DFT results

| compound | space group | system | method | remark | result | experiment |
|---|---|---|---|---|---|---|
| BeAg₂GeS₄ | I4̄, No. 82 | under +2.25% shear between [110] and [001] | mBEEF | - | energy relative to the unstrained cell 0.894 meV/atom; shear stress 0.700 GPa | - |
| TiNb | Fd-3m | - | DFT (r2SCAN) | - | density of states within about 0.2 eV of the Fermi level 1.889 states/eV per atom; mean Fermi velocity 3.342 10⁵ m/s; shear modulus (Hill average) 16.92 GPa; Young's modulus (Hill average) 48.82 GPa; elastic constant C11 169.9 GPa; elastic constant C12 128.4 GPa | Ti0.5Nb0.5 (alloy, β, Im-3m): Young's modulus 85 GPa (polycrystal, annealed 800 C, water quenched) |
| ordered Ge₀.₅Si₂.₅C | Pmm2, No. 25 | +3.6% uniaxial deformation along [100] | DFT (r2SCAN) | - | lowest optical phonon at the zone centre (negative if imaginary) 113.3 cm⁻¹ | - |
| Sc₃RhIn₂ | P4/mmm, No. 123 | - | DFT (r2SCAN) | - | volume 20.4 Å³ per atom | - |
| ordered RhCo₂Al₀.₅Ga₂.₅ | I4/mmm, No. 139 | - | PBEsol+SOC | - | net moment 0.07 μB per atom | - |
| tetragonal Bi₂Pd | - | - | DFT (r2SCAN) | - | density 11.51 g/cm³; mean distance to the nearest neighbour 2.970 Å; lattice constant a 3.388 Å; lattice constant c 13.18 Å; mean distance from the Bi site to its 9 nearest neighbours 3.216 Å | density 11.87 g/cm³ (β, X-ray density), a = 3.362, c = 12.983 Å (body-centred tetragonal beta phase) |
| AlB2-type ScZn₂ | - | - | optB88-vdW | - | density of states within about 0.2 eV of the Fermi level 0.714 states/eV per atom; mean Fermi velocity 4.566 10⁵ m/s | - |
| HfSiC₂ | P6₃mc, No. 186 | - | MS2 | doubtful: it includes the strain energy of another functional's geometry | energy of formation 0.01 eV per atom | - |
| In₄NAs₂P | R3m, No. 160 | - | DFT (LDA) | - | density of states within about 0.2 eV of the Fermi level 0.111 states/eV per atom | - |
| GaAlPN | Pmm2 | - | PET-MAD-S 1.6 (machine-learned potential) | - | elastic Debye temperature 571.8 K | - |
| ordered CaSi₀.₅Ge₀.₅O₃ | Pmc2₁, No. 26 | - | DFT (PBEsol) | without LO-TO splitting | top optical phonon 982 cm⁻¹ | - |
| BaInN | P4/nmm, No. 129 | - | hybrid DFT (HSE06) | - | volume 23.9 Å³ per atom | - |
| BaAg2GeSSe3 | P1 | - | PET-OMat-S (machine-learned potential) | - | volume 27.2 Å³ per atom | - |
| Zn₇S₃SeTe₃ | R3m, No. 160 | - | DFT (PBEsol) | - | energy of formation -0.56 eV per atom | - |
| bismuth oxysulphide | P3̄m1, No. 164 | +1% (0001) biaxial strain | hybrid DFT (HSE06) | - | strain normal to the (0001) plane -0.985 % | - |
| silver tetrathiotungstate | I4̄2m, No. 121 | +3% uniaxial deformation along [100] | rVV10 | - | energy relative to the unstrained cell 3.874 meV/atom; uniaxial stress, positive in tension 1.622 GPa | - |